Li2SnN2 (P-3m1) was studied in AFQMC on the volume (with the RPA's size correction), where its bulk modulus by AFQMC equals 122.5 GPa, its volume by AFQMC equals 9.99 Å³ per atom and its correction by AFQMC to the volume equals 0.0 %. Within AFQMC on the volume (with the RPA's size correction), palmierite-type tribarium phosphate is found to have a bulk modulus by AFQMC of 82.2 GPa, a volume by AFQMC of 14.55 Å³ per atom and a correction by AFQMC to the volume of -1.2 %. In experiments on it, the volume is 14.64 Å³/atom (diffraction). Within AFQMC on the volume (with the RPA's size correction), cadmium cyanamide (R-3m, no. 166) is found to have a bulk modulus by AFQMC of 98.9 GPa, a volume by AFQMC of 13.05 Å³ per atom and a correction by AFQMC to the volume of -1.2 %. As measured, it has a volume of 13.10 Å³/atom (diffraction).